First-principles data

compound	space group	system	method	formation energy [eV atom⁻¹]	observed
tetragonal In₄As₃P	I4̄2m, no. 121	-	r2SCAN+rVV10	-0.4	-
rhombohedral intermetallic Fe₈Al	R3̄, no. 148	-	r²SCAN	-0.1	-
tetragonal ScNbGe (scandium niobium germanide)	P4/nmm, no. 129	-	GGA-PBEsol	-0.7	-
hexagonal Ti₄AgC₃ (titanium silver carbide)	P6₃/mmc, no. 194	-	GGA-PBEsol	-0.7	-
orthorhombic CsSmCdTe₃ (cesium samarium cadmium telluride)	Cmcm, no. 63	-	r2SCAN+rVV10	-1.3	-
Heusler Ni₂HfAl	-	-	r²SCAN	-0.6	formation enthalpy -0.6032 eV/atom (high-temperature direct synthesis calorimetry)
monoclinic SrLaN₂ (strontium lanthanum nitride)	C2/m, no. 12	-	r²SCAN	-1.1	-
S8O	Pca21	-	r2SCAN+D4	-0.1	-
orthorhombic Sr₃Rh₂O₇ (strontium rhodium oxide)	Ccce, no. 68	-	r²SCAN	-2.1	-
hexagonal intermetallic Ca₂OsAl₃	P6₃/mmc, no. 194	-	r²SCAN	-0.4	-
orthorhombic Gd₂AgSi₃ (gadolinium silver silicide)	Imm2, no. 44	-	r2SCAN+rVV10	-0.7	-
hexagonal NaSrP (sodium strontium phosphide)	P6̄2m, no. 189	-	r2SCAN+rVV10	-1.0	-
monoclinic Zn₁₆Ti₇SiO₃₂	C2/m, no. 12	-	r2SCANh	-2.3	-
orthorhombic Cu₂SnSe₂S	Cmc2₁, no. 36	-	HSE	-0.4	-
cubic intermetallic CaPb₃	Pm3̄m, no. 221	-	r²SCAN	-0.4	-
rhombohedral Y₂N (yttrium nitride)	R3̄m, no. 166	no spin	rev-vdW-DF2	-1.2	-
tetragonal intermetallic YCu₄Zn₂	I4/mmm, no. 139	-	GGA-PBEsol	-0.2	-
K3SnTe3	P21/c	-	r2SCAN+rVV10	-1.0	-
orthorhombic CuW₂₃N₄₈ (copper tungsten nitride)	C222, no. 21	-	r²SCAN	-0.2	-
Nb40BC28	C2	no spin	r²SCAN	-0.6	-
tetragonal intermetallic Ti₄AlBi₂	I4/mcm, no. 140	-	r²SCAN	-0.3	-
rhombohedral NaAsO₂NH	R3̄, no. 148	-	r²SCAN	-1.0	-
tetragonal ScZr₄Te₄ (scandium zirconium telluride)	I4/m, no. 87	-	r2SCAN+rVV10	-0.9	-
trigonal BaSn₂Br₆ (barium tin bromide)	P3̄1m, no. 162	-	HSE06+D3	-1.3	-
cubic intermetallic Fe₃Ir	Fm3̄m, no. 225	-	r²SCAN	-0.2	-
triclinic Pb₇MgZr₈O₂₄ (lead magnesium zirconium oxide)	P1, no. 1	-	B3LYP	-2.8	-
triclinic Sr₁₁LaFe₆Mo₆O₃₆	P1, no. 1	-	r2SCAN+U	-2.6	-
monoclinic UCo₂Si₂ (uranium cobalt silicide)	C2/m, no. 12	-	r²SCAN	-0.6	-
La3PtSi3	Imm2	-	r2SCAN+rVV10	-1.0	-
trigonal Cs₂PtC₂ (cesium platinum carbide)	P3̄m1, no. 164	-	r²SCAN	-0.2	-
hexagonal La₃CuSiS₇	P6₃, no. 173	-	r2SCAN+rVV10	-1.9	-
tetragonal LuYRh₈B₈ (lutetium yttrium rhodium boride)	P4̄m2, no. 115	-	r²SCAN	-0.6	-